Computed values

At the DFT (r2SCAN) level, Ga2SZr4 (C2/m) shows a mean atomic volume of 19.5 A^3/atom.
According to DFT (r2SCAN), Ga2La5Rh (Pbam) has a mean atomic volume of 29.6 A^3/atom.
As measured, Sr5In3 (I4/mcm) has a volume of 39.25 Å³/atom (diffraction). At the DFT (r2SCAN) level, Sr5In3 (I4/mcm) shows a mean atomic volume of 39.7 A^3/atom.
At the r²SCAN+rVV10 level, Ni2Pu2Sn (P4/mbm) shows a mean atomic volume of 19.5 A^3/atom.
At the r²SCAN+rVV10 level, Br5K2Nd (Pnma) shows a mean atomic volume of 31.3 A^3/atom.
At the r²SCAN+rVV10 level, Ni2S6Ta9 (P-62m) shows a mean atomic volume of 17.6 A^3/atom.
At the DFT (r2SCAN) level, MgO4Te (P2/c) shows a mean atomic volume of 10.9 A^3/atom.
At the r²SCAN+U level, Rb2WF6 (I4/mmm) shows a mean atomic volume of 18.3 A^3/atom.
As measured, CdS (P63mc) has a volume of 25.12 Å³/atom (diffraction). According to hybrid DFT (HSE06), wurtzite cadmium(II) sulfide has a mean atomic volume of 25.5 A^3/atom.
At the r²SCAN+rVV10 level, Li2SnTe4Tl2 (Ibam) shows a mean atomic volume of 32.0 A^3/atom.
According to DFT (r2SCAN), Ca2IrSi (P21/m) has a mean atomic volume of 24.2 A^3/atom.
At the DFT (r2SCAN) level, Ca48Ge7HfO64 (Fm-3m) shows a mean atomic volume of 13.9 A^3/atom.
According to DFT (r2SCAN), CaF6Ge (Fm-3m) has a mean atomic volume of 16.5 A^3/atom.
According to DFT (r2SCAN), In2Ni (I4/mmm) has a mean atomic volume of 19.5 A^3/atom.
According to DFT (r2SCAN), Er3Ge3Pd (C2/m) has a mean atomic volume of 20.7 A^3/atom.
In experiments on SnTe (Fm-3m), the volume is 31.45 Å³/atom (diffraction). According to r²SCAN+rVV10, rock-salt tin monotelluride has a mean atomic volume of 31.9 A^3/atom.
Experiment gives ScSi2 (P6/mmm) a volume of 14.97 Å³/atom (diffraction). According to DFT (r2SCAN), ScSi2 (I41/amd) has a mean atomic volume of 17.2 A^3/atom.
At the DFT (r2SCAN) level, AuTa3O8 (P21/c) shows a mean atomic volume of 12.7 A^3/atom.
According to r²SCAN+rVV10, Ga2O9V4 (P-3c1) has a mean atomic volume of 9.9 A^3/atom.
Experimentally, AgCaSb (Pnma) has a volume of 24.75 Å³/atom (diffraction). At the DFT (r2SCAN) level, AgCaSb (Pnma) shows a mean atomic volume of 25.0 A^3/atom.
According to DFT (r2SCAN), Ag3Ge2P6Sn3 (I-43m) has a mean atomic volume of 22.3 A^3/atom.
At the r²SCAN+rVV10 level, C2CrTi (R-3m) shows a mean atomic volume of 9.4 A^3/atom.
According to r²SCAN+rVV10, MgNa2SnTe4 (I-42m) has a mean atomic volume of 30.6 A^3/atom.
According to DFT (r2SCAN), O5PaV (Pbcm) has a mean atomic volume of 13.4 A^3/atom.